Simulation summary

## Ge5S4Te in R-3m
r2SCAN results
remark: without LO-TO splitting
ω_max(Γ): 246 cm^-1

## Hf₂ZrTi₃N₆ in C2/m, at 9 gigapascals
PBEsol results
remark: without LO-TO splitting
ω_max(Γ): 587 cm^-1

## kesterite copper cadmium germanium sulfide
PET-OMat-S (machine-learned potential) results
remark: without LO-TO splitting
ω_max(Γ): 333 cm^-1
expt.: Cu2CdGeS4 (Pmn21): highest zone-centre phonon = 388 cm⁻¹ (powder, 295 K, micro-Raman)

## PoGa₂S₄ in I4/m
PBEsol results
remark: without LO-TO splitting
ω_max(Γ): 393 cm^-1

## NaSe₃ in Imm2
PBEsol results
remark: without LO-TO splitting
ω_max(Γ): 255 cm^-1

## HfSnSe₂Te₂ in P-3m1, uniaxial strain ε = -3.6% along [0001]
rev-vdW-DF2 results
remark: without LO-TO splitting
ω_max(Γ): 230 cm^-1

## SrLa₃Zn₂ in P4/mmm
PBEsol results
remark: without LO-TO splitting
ω_max(Γ): 123 cm^-1

## La₃O₄I in P4/mmm, using the La₃O₄At cell parameters
SG4 results
remark: without LO-TO splitting
ω_max(Γ): 503 cm^-1

## NbSi₃CGe₃ in Pmm2
GFN1-xTB (tight binding) results
remark: without LO-TO splitting
ω_max(Γ): 752 cm^-1

## hafnium disulfide (HfS₂) in R-3m
optB88-vdW results
remark: without LO-TO splitting
ω_max(Γ): 334 cm^-1
expt.: HfS2 (1T, P-3m1): highest zone-centre phonon = 340.2 cm⁻¹ (300 K, Raman scattering)

## Cu2CdSiSe4 in Pmn21, +3% uniaxial strain along [010], other dimensions held
HSE06 results
remark: without LO-TO splitting
ω_max(Γ): 417 cm^-1

## LaTiRh₂Zn in I-4m2, using the LaTiPt₂Zn cell parameters
PBEsol results
remark: without LO-TO splitting
ω_max(Γ): 231 cm^-1

## Pb₅Si₃ in Cm
r2SCAN results
remark: without LO-TO splitting
ω_max(Γ): 292 cm^-1

## InVSe2 in P-6m2
MACE-MPA-0 (machine-learned potential) results
remark: without LO-TO splitting
ω_max(Γ): 284 cm^-1

## In₃Al₃NP₅ in P3m1, uniaxial strain ε = +0.5% along [1-100]
r2SCAN results
remark: without LO-TO splitting
ω_max(Γ): 523 cm^-1

## TaNbAs2O10 in Amm2, on the lattice of TaNbV2O10
PBEsol results
remark: without LO-TO splitting
ω_max(Γ): 950 cm^-1